Computed values

crystal & symmetry & case & experiment & theory & remark & result \\
\hline
LaInCN2O2 & P3m1 & - & - & GGA-PBEsol & - & volume 14.5 Å^3/atom \\
In₂ScZn & P4/mmm & - & - & GGA-PBEsol & - & elastic stiffness constant C13 48.05 GPa; elastic stiffness constant C33 133.6 GPa; elastic stiffness constant C44 50.82 GPa; direction-averaged ωp 5.273 eV; intraband plasma energy for polarisation parallel to the basal plane 5.263 eV; c-axis Drude plasma frequency 5.292 eV \\
ClF₃Sn₂ & Cmcm & - & ClF3Sn2 (P212121): volume = 20.39 Å³/atom (diffraction) & PET-MAD-S 1.6 (machine-learned potential) & - & volume 20.9 Å^3/atom \\
Br₅Cs₂HfI & I4mm & +2% uniaxial strain parallel to [110] & - & r²SCAN & - & mean lateral strain ε_lat -0.560 % \\
PtCo2NiGe2 & Pmm2 & - & - & HSE & doubtful: the cell isn't fully relaxed & net spin moment 0.45 μB per atom \\
Ba2CuAuO4 & P4/mmm & - & - & PBEsol+D3(BJ) & - & near-Fermi-level density of states (DOS, window half-width ≈ 0.2 eV) 0.726 states/eV per atom; largest atomic spin magnetic moment 0.000 μB \\
CdHg₂S₅SeZn₃ & Cm & (001) in-plane biaxial strain of +3.6% & - & r2SCAN+SOC & - & calculated band gap Eg 0.75 eV \\
Be₂Pb₃S₅ & R3̄m & - & - & r²SCAN & - & volume 20.3 Å^3/atom \\